Computed values

tetradymite-type Bi2Te2Se
functional: r2SCAN+D3(BJ)
remark: without LO-TO splitting
highest zone-center phonon frequency: 155 cm⁻¹
experimental value: highest zone-centre phonon 154.6 cm⁻¹ (ordered tetradymite, quintuple layers Te-Bi-Se-Bi-Te, single crystal, 10 K, Raman scattering)

MgGeO3 (space group R32)
functional: DFT-LDA
mean electron effective mass: 0.32 electron masses